| crystal | symmetry | theory | bulk modulus [GPa] | lab value |
|---|---|---|---|---|
| tetragonal Ag2 Ge1 Mg1 Te4 | No. 121 | r2SCAN meta-GGA | 42 | - |
| 2H-AuAlO2 | No. 194 | r2SCAN+rVV10 | 201 | - |
| orthorhombic Be1 P2 Si1 | No. 26 | r2SCAN meta-GGA | 100 | - |
| rhombohedral Al1 Ca1 Si4 | No. 166 | r2SCAN meta-GGA | 72 | - |
| ZrN | P-3m1 | DFT (PBEsol) | 266 | ZrN (Fm-3m): bulk modulus = 216 GPa (single crystal, from measured single-crystal elastic constants) |
| orthorhombic Be3 P4 Se1 Sn2 | No. 16 | r2SCAN meta-GGA | 79 | - |
| orthorhombic Ca1 Ga2 N2 | No. 58 | r2SCAN meta-GGA | 123 | - |
| orthorhombic SrGa2O4 (strontium gallate) | No. 62 | r2SCAN meta-GGA | 174 | - |